r2SCAN meta-GGA predicts that ordered CaAuAs0.75P0.25 in No. 8 (remark: doubtful) has a B_0 of 71 GPa.

SevenNet-0 (machine-learned potential) gives ZnAlBSe4 in I-4 a B_0 of 45 GPa.

HSE06 hybrid DFT predicts that BaHgGa2Al in No. 119 has a B_0 of 51 GPa.

DFT (PBEsol) predicts that Ba2MnH7 in No. 8 has a B_0 of 41 GPa.

DFT (PBEsol) predicts that TaNb2Sb3 in No. 109 has a B_0 of 142 GPa.

DFT (PBEsol) gives cubic magnesium germanide a B_0 of 53 GPa. As measured, it has a bulk modulus of 54.6 GPa (single crystal, from measured single-crystal elastic constants).

DFT (PBEsol) predicts that Ta4C2PS in No. 187 has a B_0 of 240 GPa.

PET-OMAD-S (machine-learned potential) predicts that MgBeSi2As4 in No. 82 has a B_0 of 69 GPa.

HSEsol gives Pd7Sb in No. 225 a B_0 of 195 GPa.

DFT (PBEsol) gives K2CaTe2 in Ibam a B_0 of 15 GPa.

DFT (PBEsol) predicts that Sr2Zn3 in No. 164 has a B_0 of 29 GPa.

DFT (PBEsol) gives Ca2HFCl2 in No. 115 a B_0 of 53 GPa.